Calculated properties

Compound  Symmetry  System  Method  Remark  Result  measured
CoFeB2  -  (010) thin film, about 8 Å thick (on the ordered crystal's own axes), with Ni for the outermost Fe  DFT-PBEsol  -  average nearest-neighbour interatomic distance 1.906 Å; geometric thickness (center to center of the outermost atoms) 6.604 Å; distance from a substituted site to the nearest host atom in the film 1.999 Å  -
PbGeBr2I2  P2/m  -  GLLB-SC  doubtful  effective mass of electrons 0.58 m₀  -
WPt  Pmma  -  DFT-r2SCAN  -  calculated E_gap 0.00 eV  -
Cu2O (cuprous oxide)  Pn-3m, cubic  (111) face, 5.0 Å film  DFT-PBE  -  average nearest-neighbour interatomic distance 1.859 Å; slab thickness between the outermost nuclei 4.042 Å; minimum interatomic distance 1.836 Å  -
Zn3Cd3TeS2Se3(10-10) surface  P31m, trigonal  12.6 Å film  DFT-PBE  -  valence band maximum below the vacuum level 5.69 eV  -
face-centered cubic ruthenium  -  -  LAK  -  average DOS within approximately ±0.4 eV of the Fermi level 1.087 states/eV per atom  -
AlSc3(111) surface  Pm-3m, cubic  12.6 Å film  DFT-PBEsol  -  average nearest-neighbour interatomic distance 3.029 Å; slab thickness between the outermost nuclei 10.15 Å; minimum interatomic distance 2.981 Å  -
hexagonal germanium dioxide  -  -  MACE-MPA-0+D3(BJ) (machine-learned potential)  -  average volume per atom 13.8 Å³ per atom  volume = 13.53 Å³/atom (diffraction)
rutile hafnium oxide  -  -  RPBE  doubtful: it includes the strain energy of another functional's geometry  enthalpy of formation -3.36 eV atom⁻¹  HfO2 (phase not stated): formation enthalpy = -271.5 kcal/mol, or -3.924 eV/atom (298 K)
B2 ScCu  Pm-3m  -  WC  -  average DOS within approximately ±0.4 eV of the Fermi level 0.830 states/eV per atom  -
Bi4SSe5  -  lead atom occupying a bismuth lattice site (site 2 of 4) in a sheet, 1 in 8  DFT-PBEsol  doubtful  work function Φ 5.82 eV  -
cubic cesium hexafluoroaluminate  Fm-3m, cubic  neutral aluminum vacancy defect, 40-atom cell, from the pure elements  PET-OMat-S (machine-learned potential)  -  formation energy E_f 16.33 eV  -